DFT results

At the DFT (PBEsol) level, SrZnO2 [R-3m] shows a bulk elastic modulus of 65 GPa.
According to DFT (PBEsol), CaScSe2 [P4/mmm] has a bulk elastic modulus of 69 GPa.
At the DFT (PBEsol) level, Al1 H2 K1 [Cmcm, #63] shows a bulk elastic modulus of 20 GPa.
According to HSE06 hybrid DFT, Fe5 W3 [P4/mmm, #123] has a bulk elastic modulus of 205 GPa.
At the DFT (PBEsol) level, beta-Ga2Se3 [Cc] shows a bulk elastic modulus of 33 GPa. Experimentally, it has a bulk modulus of 51 GPa (powder, high-pressure X-ray diffraction).
According to DFT (PBEsol), Be4 Cs1 P3 [P4/mmm, #123] has a bulk elastic modulus of 57 GPa.
At the PET-MAD-S 1.6 (machine-learned potential) level, As1 Cs1 P1 Rb1 Zn2 [C2/m, #12] shows a bulk elastic modulus of 36 GPa.
According to HSE06 hybrid DFT, Cu1 Mg5 Y1 [P4/mmm, #123] has a bulk elastic modulus of 43 GPa.
According to DFT (PBEsol), Sc3C [R-3m] has a bulk elastic modulus of 72 GPa.
According to DFT (PBEsol), KCdSbBr3Cl3 [P1] has a bulk elastic modulus of 13 GPa.
According to DFT (PBEsol), LiRu2B2 [P4/mbm] has a bulk elastic modulus of 254 GPa.
At the DFT (PBEsol) level, C1 N2 Nb6 [P3̄1m, #162] shows a bulk elastic modulus of 270 GPa.